When Mg3Y6Cu2Ni (Cmmm) (-1% biaxial strain in the (010) plane) is calculated with hybrid DFT (HSE06), the calculated band gap is 0.00 eV. We ran hybrid DFT (HSE06) on Zr2AuGa (I4/mmm, #139) and found that its calculated band gap is 0.00 eV. We ran DD-RSH-CAM on ZnSiSb2 (I-42d) and found that its calculated band gap is 1.07 eV. When YNbO4 (I41/amd) (+4.5% shear strain between [100] and [001]) is calculated with B1WC, the calculated band gap is 5.53 eV. Measurements on unstrained YNbO4 (C2/c) find an optical gap of 4.3 eV (luminescence excitation spectrum). When Ga2AlBP4 (P3m1) is calculated with DFT (PBEsol), the calculated band gap is 0.63 eV. We ran hybrid DFT (HSE06) on zinc-blende GaSb (under an applied pressure of 1.5 GPa) and found that its calculated band gap is 1.02 eV. Experiment gives GaSb (cubic, F-43m) at ambient pressure a band gap of 0.72 eV (300 K). We ran hybrid DFT (HSE06) on ordered Mg0.25Zn0.75O (Pmmm, #47) (in the MgCd3O4 lattice) and found that its calculated band gap is 1.78 eV. As measured, Mg0.25Zn0.75O (alloy, wurtzite, P63mc) has a band gap of 3.8 eV (film, 300 K, optical absorption). We ran r2SCAN+rVV10 on SbAlSe3 (R3m, #160) and found that its calculated band gap is 0.63 eV. We ran evGW@r2SCAN on BaCu2SnS3Se (P1, #1) and found that its calculated band gap is 2.12 eV. Experiment gives BaCu2SnS3Se (P31) a band gap of 1.8 eV. We ran hybrid DFT (HSE06) on LaAlTa2O8 (Imm2, #44) and found that its calculated band gap is 4.53 eV. When Sr2CN2F2 (P-3m1, #164) is calculated with hybrid DFT (HSE06), the calculated band gap is 4.95 eV. When Sc2AsS (R-3m) is calculated with TM, the calculated band gap is 0.00 eV. When Sr2CuInO3S (P4/nmm) is calculated with GW (G₀W₀@r2SCAN), the calculated band gap is 1.75 eV. Experimentally, it has a band gap of 2.29 eV (powder, diffuse reflectance). When KAuBr2 (R-3m, #166) is calculated with DFT (LDA), the calculated band gap is 3.00 eV. When LaZrPd2Sb2 (P-3m1, #164) is calculated with hybrid DFT (HSE06), the calculated band gap is 0.00 eV. When K4H2ClBr (P2/m, #10) (under an applied pressure of 8 GPa) is calculated with Hartree-Fock, the calculated band gap is 12.57 eV. When GePb2Te3 (P-3m1, #164) is calculated with WC, the calculated band gap is 0.58 eV. When HfPd2Ag (I4/mmm) is calculated with hybrid DFT (HSE06), the calculated band gap is 0.00 eV. We ran DFT (PBEsol) on K2BaTa2O7 (I4/mmm) and found that its calculated band gap is 2.09 eV. We ran TASK on MgWRh2 (P4/mmm, #123) and found that its calculated band gap is 0.00 eV. When K2NaBi (P6_3/mmc, #194) (under biaxial strain of -1% in the (0001) plane) is calculated with r2SCANh, the calculated band gap is 0.69 eV. We ran HISS on PbCdSnS3 (P3m1) (-1.5% biaxial strain in the (0001) plane) and found that its calculated band gap is 0.82 eV. When Mo3SnS7Te (P3m1, #156) (ε_[1-100] = +1%, uniaxial) is calculated with HISS+SOC, the calculated band gap is 0.00 eV. When ZnAl2SiN4 (I-42m, #121) (in the ZnAl2GeN4 lattice) is calculated with hybrid DFT (HSE06), the calculated band gap is 4.54 eV.